Simulation summary

| formula | space group | system | measured | functional | mean atomic volume [Å3/atom] |
|---|---|---|---|---|---|
| TaNbN2 | Imm2 | +2% uniaxial strain along [001] | - | MACE-MPA-0 (machine-learned potential) | 11.0 |
| ordered Ge$_{0.3}$Si$_{0.7}$ | R3m, no. 160 | - | - | DFT-PBE | 21.4 |
| Cu2AsBr | R3m | - | - | DFT-PBEsol | 19.7 |
| ordered InSe$_{0.5}$S$_{0.5}$ | R3m, no. 160 | under an applied pressure of 6 GPa | - | PET-OMAD-S+D3(BJ) (machine-learned potential) | 23.2 |
| ordered Hf$_{0.5}$Ti$_{0.5}$O$_{2}$ | C2/m, no. 12 | biaxially strained by +3% in the (010) plane | - | r2SCAN+D3(BJ)-ATM | 13.2 |
| Cs$_{2}$CdPbF$_{6}$ | Fm-3m, no. 225 | - | - | DFT-PBEsol | 19.9 |
| NbZr$_{2}$CN$_{2}$ | Immm, no. 71 | - | - | PET-OMat-S (machine-learned potential) | 12.0 |
| MgGaAlO$_{4}$ | Imma, no. 74 | - | - | PET-OMAD-S (machine-learned potential) | 10.0 |
| ordered CsCl$_{0.5}$Br$_{0.5}$ | P4/mmm, no. 123 | - | - | MACE-MPA-0 (machine-learned potential) | 39.6 |
| ordered Ge$_{1.5}$Si$_{1.5}$N$_{4}$ | P-6, no. 174 | - | - | PET-OMat-S (machine-learned potential) | 11.6 |
| CaAl$_{2}$ZrO$_{6}$ | R32, no. 155 | - | - | SCAN | 9.8 |
| Nb$_{2}$CrSi$_{6}$ | C222, no. 21 | - | - | PET-OMat-S (machine-learned potential) | 13.9 |
| GaInPSb | R3m | - | - | DFT-PBEsol | 26.9 |
| lanthanum orthoferrite | R-3c, no. 167 | nonmagnetic calculation | LaFeO3 (Pnma): volume 12.14 Å³/atom (275 K, diffraction) | DFT-PBEsol | 10.8 |
| Cs$_{2}$CdPbBr$_{6}$ | P4/mmm, no. 123 | biaxially strained by +3% in the (100) plane | - | PET-MAD-S 1.6 (machine-learned potential) | 40.0 |
| Mg3Zn2O5 | C2/m | +1.5% uniaxial strain along [001] | - | SevenNet-l3i5 (machine-learned potential) | 9.9 |
| HfNbGe$_{2}$O$_{8}$ | P-4m2, no. 115 | - | - | MACE-MPA-0 (machine-learned potential) | 10.7 |
| Sn2SbVO6 | Amm2 | - | - | DFT (r2SCAN) | 16.9 |
| Sc3AlN4 | Pmmm | +0.75% biaxial strain in the (100) plane | - | DFT-PBEsol | 10.6 |
| FePI | Pmn2$_{1}$, no. 31 | - | - | DFT-PBEsol | 17.7 |
| Hf4Si3Ge | Cmmm | - | - | PET-OMAD-S (machine-learned potential) | 17.5 |
| hcp Sc | P63/mmc | at 1.5 GPa | Sc (P63/mmc) at ambient pressure: volume 25.00 Å³/atom (diffraction) | DFT-PBEsol | 23.0 |
| TbPr2Ru8Fe3 | Immm | - | - | DFT-PBE | 17.3 |
| w-boron nitride | - | biaxially strained by -0.8% in the (11-20) plane | unstrained BN (F-43m): volume 5.91 Å³/atom (diffraction) | GFN1-xTB (tight binding) | 5.8 |
| iron distannide | Fmmm, no. 69 | uniaxial strain ε = +2% along [001] | unstrained FeSn2 (I4/mcm): volume 18.97 Å³/atom (diffraction) | DFT-PBEsol | 18.4 |
| Ba2TiSnO6 | P4mm | - | - | DFT-PBEsol | 13.5 |
| gallium(III) nitride | - | uniaxial strain ε = -1.2% along [1-100] | unstrained GaN (P63mc): volume 11.52 Å³/atom (diffraction) | optB88-vdW | 11.8 |
| Au2BaSnO4 | P-3m1 | - | - | DFT-PBE | 19.8 |
| HfNi2Si2 | I4/mmm | -1.6% biaxial strain in the (001) plane | - | DFT-PBE | 13.4 |
| NaVPO5 | C2/c | spins ferromagnetic | NaVPO5 (P21/c): volume 11.10 Å³/atom (293 K, diffraction) | AM05 | 10.9 |
| CdCl2-type nickel(II) chloride | - | biaxially strained by +2% in the (0001) plane | unstrained NiCl2 (R-3m): volume 20.31 Å³/atom (diffraction) | rev-vdW-DF2 | 19.9 |
| NaBaGaF$_{6}$ | P312, no. 149 | - | - | DFT-PBE | 16.8 |